Computed values

r2SCAN+U predicts that Nd2CoPtO6 in P21/c has an enthalpy of formation of -2.44 eV atom⁻¹. r2SCAN+rVV10 predicts that La5Si2Bi2 in Cmce has a total magnetic moment per atom of 0.25 μB/atom. r2SCAN meta-GGA predicts that AgAuTe in P21/c has a volume per atom of 25.5 Å3/atom. r2SCAN meta-GGA predicts that Ti3CBi in Cmcm has an enthalpy of formation of -0.59 eV atom⁻¹. HSE06 hybrid DFT predicts that double perovskite Sr2YOsO6 has a theoretical bandgap energy of 2.17 eV. optB86b-vdW gives PtSbTe in P213 a total magnetic moment per atom of 0.00 μB/atom. r2SCAN meta-GGA gives Gd4AsSe3 in I4/mmm an enthalpy of formation of -2.00 eV atom⁻¹. r2SCAN+rVV10 gives ThCuPO in P4/nmm a volumetric mass density of 9.13 g/cc, a decomposition energy ΔEd (compound minus competing phases) of -54 meV atom⁻¹, an atomization energy per atom of 6.43 eV atom⁻¹ and an electronic density of states at the Fermi level N(EF) of 0.04 per eV per atom. r2SCAN meta-GGA gives SrAu2O4 in I41/a a bulk elastic modulus of 109 GPa. r2SCAN+U with the gap of HSE06, with independent particles predicts that KVO2(SO4) in P21/c has an imaginary part of the film's refractive index at 193 nm of 0.60 and a film refractive index at 193 nm of 1.99. r2SCAN+rVV10 gives Ta2NiAs in P21/m a volume per atom of 15.0 Å3/atom. r2SCAN meta-GGA predicts that the PaPt2Al(331) surface in Fm-3m (remark: perhaps lowered by a distortion) has a surface energy γ of 1.07 J/m². AMSET without the carriers' screening of phonons (r2SCAN's bands fitted to HSE06's, with spin-orbit coupling) gives AgCuCdSiTe4 in I-4 a relative contribution of polar optical phonons to hole scattering in the pure crystal at 600 K of 91 %, a best-to-worst-axis S²σ ratio at 600 K from AMSET, at the hole concentration that maximises the best-axis S²σ of 1.1, a (S²σ)_max for hole doping along the highest-PF axis (AMSET, T = 600 K) of 20.2 μW/(cm K²), a p-type conductivity at p = 10¹⁹ cm⁻³ and 600 K (AMSET) of 78 S/cm and a hole mobility at p = 10¹⁹ cm⁻³ and 600 K (AMSET) of 49 cm²/(V s). r2SCAN+rVV10 predicts that InSiS3 in P-31m has a lattice contribution to the thermal conductivity along a at 300 K (Boltzmann transport, r2SCAN functional) of 6.84 W/mK, a lattice thermal conductivity along the b axis at 300 K (BTE, r2SCAN) of 6.84 W/mK, a c-axis phonon thermal conductivity κph at T = 300 K (Boltzmann transport equation, r²SCAN meta-GGA) of 2.07 W/mK, a cutoff MFP giving half of the total lattice thermal conductivity at 300 K by the BTE with the r2SCAN meta-GGA of 89.6 nm, a directionally averaged lattice thermal conductivity κl at 300 K for a monoisotopic composition (Peierls–Boltzmann equation, r2SCAN) of 5.27 W/mK and a 4ph scattering rate Γ_4ph normalised by the total rate for heat-carrying modes at 300 K (BTE with r2SCAN force constants) of 6.8 %. HSE06 hybrid DFT gives HgIn4P4S in I-4 a theoretical bandgap energy of 1.01 eV. r2SCAN meta-GGA predicts that Mg2BN2Br in C2/c has a highest principal lattice thermal conductivity (LTC) at 300 K from an r2SCAN phonon BTE calculation of 4.78 W/mK. r2SCAN+rVV10 predicts that the InSb2Te(210) surface in P4/mmm has a surface energy γ of 0.46 J/m². r2SCAN meta-GGA predicts that the (013) surface of CrFe2As6 in P2/m has a surface energy γ of 1.42 J/m². r2SCAN+rVV10 gives VS3 in P21/m a total magnetic moment per atom of 0.00 μB/atom. r2SCAN+D4 gives beta′-As2Te3 a volume per atom of 28.9 Å3/atom. Measurements on As2Te3 (C2/m) find a volume of 28.45 Å³/atom (diffraction). r2SCAN+rVV10, at 300 K with vibrations gives BaZnSbF in P4/nmm a vibrationally corrected r²SCAN volume at 300 K of 24.06 Å3/atom. In experiments on BaZnSbF (P4/nmm), the volume is 24.08 Å³/atom (293 K, diffraction). r2SCAN meta-GGA gives Ba3CaGa3 in P63/mmc an rms Fermi velocity of 2.64 10⁵ m/s, a plasma frequency along the a axis of 1.89 eV, an ωp (E ∥ b) of 1.89 eV and an ωp,c of 1.61 eV. r2SCAN meta-GGA predicts that Ti2Ge in I4/mcm has a volumetric mass density of 5.77 g/cc, a decomposition energy ΔEd (compound minus competing phases) of 60 meV atom⁻¹, an atomization energy per atom of 5.03 eV atom⁻¹ and an electronic density of states at the Fermi level N(EF) of 0.43 per eV per atom. an optimally tuned hybrid (PBE-based, with a spin-orbit correction) gives Na2Lu2B2TeO10 in P21/c a min. direct gap minus Eg (optimally tuned hybrid DFT) of 0.06 eV.